First-principles data

compound; symmetry; case; theory; remark; result; experiment
Mn2VAl3; P4/mmm; -; r2SCAN; -; "transverse speed of sound in a polycrystal 4.331 km/s; elastic Debye temperature 596.7 K"; -
Sc2SbS; R-3m; -; AM05; -; "density of states within about 0.2 eV of the Fermi level 0.479 states/eV per atom; mean Fermi velocity 4.694 10⁵ m/s"; -
Ca2OTe; P4/nmm; -; LDA; -; lowest optical phonon at the zone centre (negative if imaginary) 59.80 cm⁻¹; -
Nb2Ru3Al; Cmmm; -; PBEsol; -; lowest optical phonon at the zone centre (negative if imaginary) 103.6 cm⁻¹; -
BaS2; Immm; -; HSE06; without LO-TO splitting; highest zone-center phonon frequency 503 cm⁻¹; BaS2 (C2/c): highest zone-centre phonon 474 cm⁻¹ (nanostructure, Raman)
Heusler MnNi2Al; -; -; HISS; without LO-TO splitting; highest zone-center phonon frequency 307 cm⁻¹; -
TiW; P2_1/m; -; LAK; -; "density of states within about 0.2 eV of the Fermi level 1.084 states/eV per atom; mean Fermi velocity 3.301 10⁵ m/s"; -
CdSiTeO6; P312; -; HSE06; -; lowest optical phonon at the zone centre (negative if imaginary) 125.6 cm⁻¹; -
GeSc2STe3; R3m; +1% biaxial strain in the (0001) plane; HSE06; -; density of states within about 0.2 eV of the Fermi level 0.210 states/eV per atom; -
HfPtZn; Cmcm; -; PBEsol; -; volume 16.8 Å³ per atom; -
ordered Sc0.5Al0.5N; Cmmm; -; HSE06+BSE; -; refractive index at 589 nm with excitons 2.403; -
Cs2NaRhF6; Fm-3m; +3% isotropic strain within the (001) plane; PBEsol; -; volume 17.0 Å³ per atom; -
ordered TaTe1.25Se0.75; Cm; -; HSEsol; doubtful: it includes the strain energy of another functional's geometry; energy of mixing from TaSe2 and TaTe2 in the P-3m1 structure 6.903 meV/atom; -
Ta3Ru4Cu; Pmmm; -; PBEsol; -; "density of states within about 0.2 eV of the Fermi level 0.358 states/eV per atom; shear modulus (Hill average) 91.54 GPa; Young's modulus (Hill average) 246.2 GPa; Poisson's ratio (Hill average) 0.345; longitudinal speed of sound in a polycrystal 5.216 km/s; transverse speed of sound in a polycrystal 2.540 km/s"; -
ZnN6; P2_1/c; under uniaxial strain of +1.5% in the [010] direction, other dimensions fixed; r2SCAN+D3(BJ); -; "mean distance to the nearest neighbour 1.278 Å; shortest distance from Zn to its first shell of neighbours 1.977 Å; longest distance from Zn to its first shell of neighbours 2.033 Å"; -
Pb4Sn2SeSTe4; C2; -; PET-OMAD-S (machine-learned potential); -; formation energy -0.38 eV per atom; -
Y2In2Se5S; Cm; -3% uniaxial strain parallel to [001]; PET-OMat-S+D3(BJ) (machine-learned potential); -; volume 27.5 Å³ per atom; -
Pt8Ni2ZnHg; I4/mmm; -; GAM; -; "density of states within about 0.4 eV of the Fermi level 1.021 states/eV per atom; spin polarisation near the Fermi level -39.29 %; largest spin moment on one atom 0.946 μB; energy of mixing from Pt4NiZn and Pt4NiHg in the P4/mmm structure 17.06 meV/atom"; -
TaNi2; Fd-3m; -; mBEEF; -; volume 12.3 Å³ per atom; TaNi2 (I4/mmm): volume 13.23 Å³/atom (diffraction)
ordered Ga0.4Al0.6As; Cm; -; HSE06; -; "lattice constant a 13.33 Å; lattice constant b 4.020 Å; lattice constant c 9.843 Å; density 4.306 g/cm³; mean distance to the nearest neighbour 2.460 Å; β of the conventional cell 119.5 °"; -
MoAgZn2; P4/mmm; -; PBEsol; -; "density of states within about 0.2 eV of the Fermi level 0.311 states/eV per atom; mean Fermi velocity 7.544 10⁵ m/s; Drude plasma energy (mean over directions) 6.008 eV; Drude plasma energy (in the basal plane) 6.333 eV; Drude plasma energy (along c) 5.300 eV; resistivity times mean free path, ρλ (mean over directions) 11.37 10⁻¹⁶ Ω m²"; -
LaScIn2O6; R-3; +0.8% uniaxial strain along [11-20]; r2SCAN; -; volume 15.2 Å³ per atom; -
Cs2TlIrCl6; Fm-3m; -; MS2; -; computed smallest direct gap 2.074 eV; -
B2 NiMn; Pm-3m; -; HSE06; -; volume 13.0 Å³ per atom; volume 13.23 Å³/atom (diffraction)
TiZnBi; I4/mmm; +1.8% shear strain between [110] and [001]; r2SCAN+SOC; -; "density of states within about 0.2 eV of the Fermi level 0.582 states/eV per atom; energy relative to the unstrained cell 0.937 meV/atom; shear stress 0.820 GPa"; -
Ca2SnGeP4; I-4; -; r2SCAN; -; formation energy -0.61 eV per atom; -
L12 CrPd3; Pm-3m; -; rVV10; not the ground state; lowest optical phonon at the zone centre (negative if imaginary) 135.6 cm⁻¹; -
rhombohedral ScF3; R-3c; -; r2SCAN; -; volume 16.3 Å³ per atom; ScF3 (Pm-3m): volume 16.15 Å³/atom (300 K, diffraction)
Ag2In; Cm; -; HSE06; -; computed band gap 0.00 eV; -
Ga3P2Sb; Cm; -; PBEsol+D3(BJ); -; computed band gap 0.00 eV; Ga3P2Sb (alloy, F-43m): band gap 1.7 eV (film, spectroscopic ellipsometry)
Rb2KTlBr4; P2/m; -; PBEsol; -; mean electron effective mass 0.55 electron masses; -
AcZn2VN4; I-42m; -2% uniaxial strain parallel to [001]; r2SCAN; -; static dielectric constant 21.3; -